First-principles data

## Hf5N6Zr(100) surface (C2/m), slab thickness = 20.3 Å
r2SCAN meta-GGA results
γ_surf: 1.65 J m-2

## CLi4SrTe(11-20) surface (R3m), slab thickness = 6.4 Å
DFT (PBE) results
remark: doubtful: the cells may differ in a second way, such as a distortion that only some of them made, so their differences needn't come from the stated change
computed band-gap energy: 0.17 eV

## Al5As2P3 (I-4m2), zinc on the aluminum site (next to 4 As), 1-in-25 replacement
PET-MAD-S 1.6+D3(BJ) (machine-learned potential) results
ΔE_sub: 0.98 eV

## HfZrS4 (C2/m), sheet, 1 layer
r2SCAN+D3(BJ) results
energy of cleavage: 0.33 J m-2

## HfN3NbTi(110) surface (I4mm), slab thickness = 4.4 Å
DFT (PBEsol) results
mean NN distance: 2.107 Å
extent of the slab's atomic coordinates along the surface normal: 2.445 Å
minimum distance between any two atoms: 2.091 Å

## CdMgO6SiSn (R3)
DFT (PBEsol) results
lattice parameter a: 5.125 Å
unit cell dimension c: 14.02 Å

## AlMoSi (P3212), zinc on the aluminum site, 1-in-9 replacement
MS2 results
density of states within about 0.4 eV of the Fermi energy: 0.416 states/eV per atom

## Cd4S6SeTeZn4 (Fmm2)
PET-OMat-S (machine-learned potential) results
modulus of rigidity (Hill average): 22.21 GPa
VRH-averaged elastic modulus E: 58.73 GPa
frequency of the highest optical mode at Γ in the computed cell: 291.6 cm⁻¹
ΔE_mix vs. Pmm2 Cd2Zn2S3Se and Pmm2 Cd2Zn2S3Te: 0.985 meV per atom

## Al4Ni2TaTi (Pmm2)
DFT (PBEsol) results
computed band-gap energy: 0.00 eV

## ScTaO4 (P-1), (010) surface, 10.2 Å film
HSE06 hybrid DFT results
ionization potential: 4.57 eV

## ZrSiC2 (P3m1), As substituting for C (site 6 of 6), 1 in 18
DFT (PBEsol) results
remark: doubtful: the moment doesn't fit the electron count, so bands are partly filled on this k-mesh
M_tot per cell: 0.624 μB
largest local magnetic moment (spin contribution): 0.093 μB

## 6H-Ba4O9Ta2 (P63/m)
DFT (PBEsol) results
lattice parameter a: 6.063 Å
unit cell dimension c: 16.50 Å
experiment: a = 6.189, c = 16.128 Å (diffraction)

## CdSSeZn(11-20) surface (P3m1), slab thickness = 6.2 Å
PBE0@PBE results
computed band-gap energy: 3.68 eV
experiment: Cd0.5Zn0.5S0.5Se0.5 (wurtzite, P63mc): band gap 2.45 eV (film, 300 K, optical transmission)

## GaN3ScY (P3m1), cadmium on the gallium site, 1-in-4 replacement
DFT (PBEsol) results
ΔE_sub: 2.42 eV

## HfSi2Ti(010) surface (P21/m), slab thickness = 9.2 Å
DFT (PBE) results
work function: 3.77 eV

## AgCu2(10-10) surface (P-3m1), slab thickness = 9.3 Å
DFT-LDA results
work function: 4.91 eV